First-principles data

According to HSE06@PBE, Hf3Ge3N8 [#146] has a calculated smallest direct gap of 2.487 eV.

According to DFT (r2SCAN), Rb2MgF4 [I4/mmm] (on the lattice of K2MgF4) has a calculated smallest direct gap of 8.092 eV.

According to PBE+D3(BJ), paraguanajuatite (Bi2Se3) (+1% (0001) biaxial strain) (remark: doubtful: the gap is so narrow that the bands may be crossed or inverted) has a calculated smallest direct gap of 0.105 eV. Experimentally, unstrained Bi2Se3 (tetradymite type, R-3m) has a band gap of 0.28 eV.

At the hybrid DFT (HSE06) level, SnGeSi10 [#8] shows a calculated smallest direct gap of 0.858 eV.

At the mBJ level, SnPbGeSiO8 [#3] shows a calculated smallest direct gap of 2.201 eV.

At the PW91 level, BaPbSn2O6 [#123] shows a calculated smallest direct gap of 1.639 eV.

At the HSE06@PBE level, tetragonal CsAuI3 [#139] (+2.4% biaxial (100) strain at constant perpendicular cell length) shows a calculated smallest direct gap of 1.363 eV. Measurements on unstrained CsAuI3 (I4/mmm) find a band gap of 1.31 eV.

According to hybrid DFT (HSE06), NaAuBr3 [#12] has a calculated smallest direct gap of 0.852 eV.

According to DFT (PBEsol), ScPO4 [I-4] (on the lattice of AlPO4) has a calculated smallest direct gap of 5.503 eV.

According to GLLB-SC, Ge2Sb2Se2Te3 [#8] has a calculated smallest direct gap of 0.615 eV.

At the GLLB-SC level, Ge3Si3N8 [R3] (+2.25% biaxial strain in the (0001) plane, other dimensions held) shows a calculated smallest direct gap of 3.762 eV.

At the AM05 level, BeCd2HgTe4 [#6] (-0.75% (010) biaxial strain) shows a calculated smallest direct gap of 0.744 eV.

At the DFT (PBEsol) level, Zr3Ge3N8 [#5] (+1% biaxial (100) strain at constant perpendicular cell length) shows a calculated smallest direct gap of 1.560 eV.

At the HSE06@PBE level, SiGe [Cm] (+3% uniaxial strain along [100]) (remark: doubtful: the step to a band edge, which was taken from another method's bands, may not hold here) shows a calculated smallest direct gap of 0.733 eV.

According to hybrid DFT (HSE06), WMoSe2Te2 [P3m1] has a calculated smallest direct gap of 1.634 eV.

According to revPBE, MgZnSi2O6 [R3] has a calculated smallest direct gap of 4.645 eV.

At the hybrid DFT (HSE06) level, HfPtS4 [#10] (+1.2% (100) biaxial strain) shows a calculated smallest direct gap of 1.884 eV.

According to DFT (PBEsol), MgZnSiO4 [#74] (+1.6% (001) biaxial strain) has a calculated smallest direct gap of 2.752 eV.

At the PBE+rVV10L level, LaTaO4 [#36] (+2.4% (001) biaxial strain) shows a calculated smallest direct gap of 3.382 eV.

At the GW (G₀W₀@PBE) level, alpha-GeSe [Pnma] (-1.6% biaxial strain in the (100) plane) shows a calculated smallest direct gap of 0.914 eV. Measurements on unstrained GeSe (Pnma) find a smallest direct gap of 1.15 eV (single crystal, room-temperature absorption).

At the PBE+rVV10L level, Ge2CO6 [#5] shows a calculated smallest direct gap of 3.797 eV.

According to PBE0@PBE, Si3Ge5 [#215] (+1% (001) biaxial strain) has a calculated smallest direct gap of 1.571 eV.

According to HSE06@PBE, InSbSe3 [#160] has a calculated smallest direct gap of 0.644 eV. Experiment gives InSbSe3 (Pnma) a band gap of 0.92 eV (optical measurement).

At the DFT (PBEsol) level, CdZnS2 [#115] shows a calculated smallest direct gap of 1.209 eV.